Calculated properties

Crystal & Space group & Functional & Atomic volume [Å³ per atom] & expt. \\
\hline
Na$_3$V$_3$O$_6$(BO$_3$)$_2$ & Cc & r²SCAN & 11.0 & - \\
CsHBrCl & Ima2 & r2SCAN+rVV10 & 31.4 & - \\
RbFePdF$_6$ & I-4 & r2SCAN+U & 17.3 & - \\
CsKPa2Se6 & R32 & r2SCAN+rVV10 & 32.5 & - \\
CsCuF$_3$ & I4/mcm & HSE06 & 17.1 & - \\
FeCl$_2$ & P-6m2 & r2SCAN+rVV10 & 21.3 & FeCl2 (R-3m): volume 21.91 Å³/atom (diffraction) \\
Co$_2$O(PO$_4$) & P-1 & r2SCAN+U & 10.3 & - \\
Zr2Fe3Si & P63/mmc & PBE & 14.4 & - \\
Cs4CrSiP4 & P2/m & r2SCAN+rVV10 & 33.0 & - \\
Sr$_5$NbN$_5$ & Pbcm & HSE06 & 19.0 & volume 19.22 Å³/atom (diffraction) \\
Rb$_2$BiAs & P2$_1$2$_1$2$_1$ & r2SCAN+rVV10 & 39.6 & - \\
Na$_2$CdGeO$_4$ & I-42m & r²SCAN & 14.3 & - \\
CsBa$_2$LuPa$_2$O$_9$ & P-3m1 & r²SCAN & 16.9 & - \\
Cs$_2$AgAu & Cmcm & r²SCAN & 37.1 & - \\
Na$_2$Ba$_2$Ir$_2$O$_9$ & C2/c & r²SCAN & 13.3 & - \\
CuHgO2 & P21/c & r²SCAN & 13.1 & - \\